Simulation summary

manganic oxide (Mn2O3) (Cmcm, no. 63) was studied in PW91, where its N(E) within ~0.4 eV of E_F equals 0.595 states/eV per atom, its spin polarization around the Fermi energy equals 0.83 % and its largest on-site spin moment equals 3.575 μB. When Mn2O3 (Pbca) is measured, the ordered moment is 3.5 μB (for Mn, 2 K, neutron powder diffraction).

C6Cr4MoNb (P-6m2, no. 187) was studied in PBEsol, where its N(E) within ~0.4 eV of E_F equals 0.410 states/eV per atom.

Within PBEsol, Y166 (YMn6Sn6) (P6/mmm, no. 191) (+2.4% strain applied along the [0001] axis) is found to have a N(E) within ~0.4 eV of E_F of 0.609 states/eV per atom, a spin polarization around the Fermi energy of -16.61 % and a largest on-site spin moment of 2.353 μB. When unstrained YMn6Sn6 (P6/mmm) is measured, the ordered moment is 2.15 μB (for Mn, roughly, at 2 K, by neutron diffraction).

Within r2SCAN, Mo2N3W (P-3m1, no. 164) (+1% strain applied along the [0001] axis) is found to have a N(E) within ~0.4 eV of E_F of 0.463 states/eV per atom, an energy relative to the unstrained structure of 1.941 meV/atom and a stress along the uniaxial loading direction (positive for tension) of 6.114 GPa.

Within PBEsol, Ga4Mn (Im-3m, no. 229) (+3.6% equibiaxial strain in (001), other strain components zero) (remark: doubtful) is found to have a N(E) within ~0.4 eV of E_F of 0.369 states/eV per atom and an energy relative to the unstrained structure of 29.15 meV/atom.

Within optB86b-vdW, N6NbTa5 (Cm, no. 8) (remark: doubtful) is found to have a N(E) within ~0.4 eV of E_F of 0.111 states/eV per atom.

A two-dimensional crystal of vanadium(IV) telluride (VTe2) (in the unit cell of CrTe2) was studied in RPBE, where its N(E) within ~0.4 eV of E_F equals 0.778 states/eV per atom and its largest on-site spin moment equals 1.084 μB.

Within PBEsol, Hf8C3N3 (C2/m) (C2/m order with 33% unlike pairs) is found to have a N(E) within ~0.4 eV of E_F of 0.435 states/eV per atom.

Within r2SCAN, ordered Ta0.5Nb0.5C (P-6m2, no. 187) (33% unlike-species pairs, P-6m2 ordering) (remark: doubtful) is found to have a N(E) within ~0.4 eV of E_F of 0.430 states/eV per atom.

CrMo5N8W2 (Pm, no. 6) (-3% strain along [010], no Poisson relaxation) was studied in MS2, where its N(E) within ~0.4 eV of E_F equals 0.372 states/eV per atom.

Within SCAN, Au5Cu3Sn8 (P2/m, no. 10) is found to have a N(E) within ~0.4 eV of E_F of 0.323 states/eV per atom.

Within PBE, Ir2O8RuW (Pmmm, no. 47) (-4.5% equibiaxial strain in (001), other strain components zero) is found to have a N(E) within ~0.4 eV of E_F of 0.437 states/eV per atom, an energy relative to the unstrained structure of 116.2 meV/atom and an average in-plane normal stress (+ tensile, − compressive) of -41.59 GPa.

HfSn5O6 (P-6) was studied in PBEsol, where its N(E) within ~0.4 eV of E_F equals 0.179 states/eV per atom.

Within r2SCAN, Nb2AsP (Cm) (-1.5% uniaxial strain along [100]) is found to have a N(E) within ~0.4 eV of E_F of 0.245 states/eV per atom, an energy relative to the unstrained structure of 2.523 meV/atom and a stress along the uniaxial loading direction (positive for tension) of -3.134 GPa.

Within PBEsol, L10 NiPt (P4/mmm) (spins alternating (110) planes) (remark: doubtful) is found to have a N(E) within ~0.4 eV of E_F of 1.728 states/eV per atom.

Hf2O8TiW (Pm, no. 6) (-2.4% equibiaxial strain in (001), other strain components zero) was studied in revPBE, where its N(E) within ~0.4 eV of E_F equals 0.331 states/eV per atom, its spin polarization around the Fermi energy equals 17.13 % and its largest on-site spin moment equals 0.214 μB.

Within LAK, Al5Rh2 (P63/mmc, no. 194) (+1.5% (10-10) biaxial strain) is found to have a N(E) within ~0.4 eV of E_F of 0.155 states/eV per atom.

MoNb2ReS8 (Pmm2, no. 25) (-0.8% strain applied along the [100] axis) was studied in TPSS, where its N(E) within ~0.4 eV of E_F equals 0.243 states/eV per atom.

Within PBE, Mo2Se3Te5Zr2 (P3m1, no. 156) (in the unit cell of W2Mo2Se3Te5) is found to have a N(E) within ~0.4 eV of E_F of 0.491 states/eV per atom.

B2Mo5Si (I4/mcm, no. 140) (under an applied pressure of 15 GPa) was studied in AM05, where its N(E) within ~0.4 eV of E_F equals 0.578 states/eV per atom.

Within GFN1-xTB (tight binding), Ge5Si6Sn (P3m1, no. 156) (-2% strain applied along the [0001] axis) is found to have a N(E) within ~0.4 eV of E_F of 0.099 states/eV per atom.

HfVN2 (P-6) was studied in TPSS, where its N(E) within ~0.4 eV of E_F equals 0.429 states/eV per atom.

Within PBEsol, Fe6Ge6Hf (P6/mmm, no. 191) (spin-polarized, FM) is found to have a N(E) within ~0.4 eV of E_F of 0.920 states/eV per atom, a spin polarization around the Fermi energy of -39.28 % and a largest on-site spin moment of 1.333 μB. When Fe6Ge6Hf (P6/mmm) is measured, the ordered moment is 1.9 μB (for Fe, powder neutron diffraction at low temperature).

Co3Cu2Fe2Pt7 (P4mm, no. 99) was studied in PBEsol, where its N(E) within ~0.4 eV of E_F equals 0.913 states/eV per atom, its spin polarization around the Fermi energy equals -40.01 % and its largest on-site spin moment equals 2.864 μB.

Within optB88-vdW, Ge2HfNbO8 (P-4m2, no. 115) is found to have a N(E) within ~0.4 eV of E_F of 0.174 states/eV per atom.

Within PBEsol, CHfNZr (Pm, no. 6) (+1% strain applied along the [010] axis) is found to have a N(E) within ~0.4 eV of E_F of 0.240 states/eV per atom, an energy relative to the unstrained structure of 1.564 meV/atom and a stress along the uniaxial loading direction (positive for tension) of 4.389 GPa.

CSiSnTa (P3m1, no. 156) was studied in PBEsol, where its N(E) within ~0.4 eV of E_F equals 0.669 states/eV per atom.

ZrMo3Te8 (Pm) was studied in LDA, where its N(E) within ~0.4 eV of E_F equals 0.543 states/eV per atom.

Within PBE, CHfMo5N5 (P3m1, no. 156) (-3% (11-20) biaxial strain) is found to have a N(E) within ~0.4 eV of E_F of 0.399 states/eV per atom.

NbSi8Ti2Zr (Pm, no. 6) (+1% strain applied along the [100] axis) was studied in PBE, where its N(E) within ~0.4 eV of E_F equals 0.366 states/eV per atom, its energy relative to the unstrained structure equals 0.917 meV/atom and its stress along the uniaxial loading direction (positive for tension) equals 1.891 GPa.

Within r2SCAN, O8VZr3 (Pm-3m, no. 221) (under an applied pressure of 8 GPa) is found to have a N(E) within ~0.4 eV of E_F of 0.214 states/eV per atom, a spin polarization around the Fermi energy of 98.59 % and a largest on-site spin moment of 0.966 μB.

Within rev-vdW-DF2, Ga4GeTe7 (P-3m1) (on the lattice of Sc4GeTe7) is found to have a N(E) within ~0.4 eV of E_F of 0.477 states/eV per atom.